Calculated properties

A neutral In vacancy (site 3 of 5) in Sr2In7Ge (P-4m2) (30-atom cell) was studied in DFT-r2SCAN, where its density of states N(E) averaged over approximately E_F ± 0.4 eV equals 0.365 states/eV per atom.
Ti2In (I4/mmm) was studied in rSCAN, where its density of states N(E) averaged over approximately E_F ± 0.4 eV equals 0.860 states/eV per atom.
Zn₃Cu₁₃ (No. 187) was studied in DFT-r2SCAN, where its density of states N(E) averaged over approximately E_F ± 0.4 eV equals 0.272 states/eV per atom.
La3TiAl2O9 (Cmmm) was studied in DFT-r2SCAN, where its density of states N(E) averaged over approximately E_F ± 0.4 eV equals 0.188 states/eV per atom, its spin polarisation near the Fermi level equals 58.14 % and its max. atomic spin moment m_s equals 0.585 μ_B.
AlY₃N (No. 221) was studied in MS1, where its density of states N(E) averaged over approximately E_F ± 0.4 eV equals 0.383 states/eV per atom.
A neutral Y vacancy (site 1 of 3) in Y5ScSb6 (C2/m) (36-atom cell) was studied in DFT-HSE06, where its density of states N(E) averaged over approximately E_F ± 0.4 eV equals 0.212 states/eV per atom.
A Ti_{Sc} center (next to 2 As, 3 Sb and 1 Te) in Sc₄Sb₂AsTe (No. 10) (1 in 16) was studied in DFT (LDA), where its density of states N(E) averaged over approximately E_F ± 0.4 eV equals 0.425 states/eV per atom, its spin polarisation near the Fermi level equals 5.97 %, its net magnetic moment of the simulation cell (spin only) equals 0.717 μ_B and its max. atomic spin moment m_s equals 0.550 μ_B.
A Va_{Zr}⁰ center (site 1 of 3) in Zr₅HfC₅ (No. 2) (33-atom cell) was studied in vdW-DF2, where its density of states N(E) averaged over approximately E_F ± 0.4 eV equals 0.346 states/eV per atom.
Within DFT (LDA), La2Rh5B4 (Fmmm) is found to have a density of states N(E) averaged over approximately E_F ± 0.4 eV of 0.360 states/eV per atom.
A Bi_{Se} center (3-fold site) in ScSe₅ (No. 63) (1 in 30) was studied in TASK (remark: doubtful), where its density of states N(E) averaged over approximately E_F ± 0.4 eV equals 0.177 states/eV per atom.
A neutral In-on-Er antisite in ErPd2In (Fm-3m) (32-atom cell) was studied in DFT-r2SCAN (remark: doubtful), where its density of states N(E) averaged over approximately E_F ± 0.4 eV equals 1.163 states/eV per atom.
AlPdMg₅ (No. 123) was studied in DFT-r2SCAN, where its density of states N(E) averaged over approximately E_F ± 0.4 eV equals 0.330 states/eV per atom.
V substituting for Nb (next to 2 Hf, 10 Nb and 2 Ti) in HfTiNb6 (Cmmm) (1 in 24) was studied in DFT-HSE06, where its density of states N(E) averaged over approximately E_F ± 0.4 eV equals 1.214 states/eV per atom.
Within DFT-PBEsol, a S_{O} center (next to 2 Ti) in Ti₂NbSr₃O₉ (No. 164) (1 in 27) is found to have a density of states N(E) averaged over approximately E_F ± 0.4 eV of 0.188 states/eV per atom.
A Pd_{Pt} center in PtBaGe₃ (No. 107) (1 in 5) was studied in SCAN+rVV10, where its density of states N(E) averaged over approximately E_F ± 0.4 eV equals 0.331 states/eV per atom.
Within DFT-PBEsol, Rh3PtAl4 (P4/mmm) is found to have a density of states N(E) averaged over approximately E_F ± 0.4 eV of 0.312 states/eV per atom.
A Pdᵢ⁰ center in Pd₄SrSi₂ (No. 136) (28-atom cell) was studied in DFT-HSE06, where its density of states N(E) averaged over approximately E_F ± 0.4 eV equals 0.300 states/eV per atom.
Within DFT (LDA), Fe3Ge (Fm-3m) is found to have a density of states N(E) averaged over approximately E_F ± 0.4 eV of 1.062 states/eV per atom, a spin polarisation near the Fermi level of 13.68 % and a max. atomic spin moment m_s of 2.384 μ_B. When Fe3Ge (Pm-3m) is measured, the ordered moment is 2.2 μB (for Fe, magnetization and Mossbauer spectroscopy).
Within DFT-PBEsol, A15 Nb3Al (Pm-3n) is found to have a density of states N(E) averaged over approximately E_F ± 0.4 eV of 1.252 states/eV per atom.
Within optB88-vdW, InPt₃ (No. 12) is found to have a density of states N(E) averaged over approximately E_F ± 0.4 eV of 0.625 states/eV per atom.
A Va_{Pd}⁰ center (12-fold site) in Pd₅ScSb (No. 123) (28-atom cell) was studied in LAK, where its density of states N(E) averaged over approximately E_F ± 0.4 eV equals 0.268 states/eV per atom.
Within r2SCAN+SOC, a Va_{Mg}⁰ center in SnAgMg (No. 139) (30-atom cell) is found to have a density of states N(E) averaged over approximately E_F ± 0.4 eV of 0.345 states/eV per atom.
IrCo₇Ti₈ (No. 139) was studied in HSE12, where its density of states N(E) averaged over approximately E_F ± 0.4 eV equals 0.322 states/eV per atom, its spin polarisation near the Fermi level equals 61.06 % and its max. atomic spin moment m_s equals 1.852 μ_B.
Within PBEsol+D3(BJ), Cu3SbSe4 (Pmn21) is found to have a density of states N(E) averaged over approximately E_F ± 0.4 eV of 0.405 states/eV per atom.
Sn₃MoS₄Te₄ (No. 8) was studied in HISS, where its density of states N(E) averaged over approximately E_F ± 0.4 eV equals 0.312 states/eV per atom.
Within SCAN, Pd₆ScMg (No. 123) is found to have a density of states N(E) averaged over approximately E_F ± 0.4 eV of 0.793 states/eV per atom.
Within GAM, BiTiSe₂ (No. 187) is found to have a density of states N(E) averaged over approximately E_F ± 0.4 eV of 0.394 states/eV per atom, a spin polarisation near the Fermi level of 21.98 % and a max. atomic spin moment m_s of 0.736 μ_B.
Within r2SCAN+rVV10, L12 Ni₃Ge (No. 221) is found to have a density of states N(E) averaged over approximately E_F ± 0.4 eV of 0.655 states/eV per atom.
Within DFT-r2SCAN, Fe substituting for Al in Ca2LaAlN (P2/m) (1 in 6) is found to have a density of states N(E) averaged over approximately E_F ± 0.4 eV of 0.644 states/eV per atom, a spin polarisation near the Fermi level of -5.87 % and a max. atomic spin moment m_s of 2.834 μ_B.
Within DFT-HSE06, a P_{Bi} center in BiNiLa (No. 194) (1 in 12) is found to have a density of states N(E) averaged over approximately E_F ± 0.4 eV of 0.328 states/eV per atom.
A Zr_{Nb} center in Mo₅NbTi₂ (No. 139) (1 in 4) was studied in DFT-r2SCAN, where its density of states N(E) averaged over approximately E_F ± 0.4 eV equals 1.024 states/eV per atom.
ordered SrNiSn₀.₅Si₁.₂₅Ge₀.₂₅ (No. 8) was studied in DFT-r2SCAN, where its density of states N(E) averaged over approximately E_F ± 0.4 eV equals 0.425 states/eV per atom and its E_mix (ref. Sr₂Ni₂SnSi₃ and Sr₂Ni₂SnGe₃, both Cm) equals -3.689 meV atom⁻¹.